First-principles data

We ran r²SCAN on LaMn3Cr4O12 (space group Im-3, No. 204) and found that its formation energy from the elements is -2.52 eV atom⁻¹.
When dicalcium silicate (space group Cm, No. 8) is calculated with r²SCAN, the formation energy from the elements is -3.20 eV atom⁻¹. In the lab, Ca2SiO4 (P21/c) shows a formation enthalpy of -2308 kJ/mol (powder, 298 K, high-temperature oxide melt solution calorimetry).
When La2Be2GeSi (space group P63mc) is calculated with PBEsol, the formation energy from the elements is -0.60 eV atom⁻¹.
When Ba3Ni2O5 (space group P4/mmm) is calculated with r2SCAN+U, the formation energy from the elements is -1.92 eV atom⁻¹.
We ran r²SCAN on Y2Zn2O5 (space group P2_1/c, No. 14) and found that its formation energy from the elements is -2.80 eV atom⁻¹.
We ran r2SCAN+rVV10 on GaAl2MoTe6 (space group P1, No. 1) and found that its formation energy from the elements is -0.40 eV atom⁻¹.
When CaMo3P (space group R3m, No. 160) is calculated with r²SCAN, the formation energy from the elements is -0.31 eV atom⁻¹.
When Ir5In (space group P2/m, No. 10) (no spin) is calculated with r²SCAN, the formation energy from the elements is 0.04 eV atom⁻¹.
When AgTiO2 (space group R-3m) is calculated with r2SCAN+U, the formation energy from the elements is -2.19 eV atom⁻¹.
We ran r2SCAN+rVV10 on NiSc2Se5 (space group P21/m) and found that its formation energy from the elements is -1.30 eV atom⁻¹.
When Cu4SnTe4 (space group P2/m) is calculated with r2SCAN+rVV10, the formation energy from the elements is -0.08 eV atom⁻¹.
When Lu3GaC (space group Pm-3m, No. 221) is calculated with PBEsol, the formation energy from the elements is -0.55 eV atom⁻¹.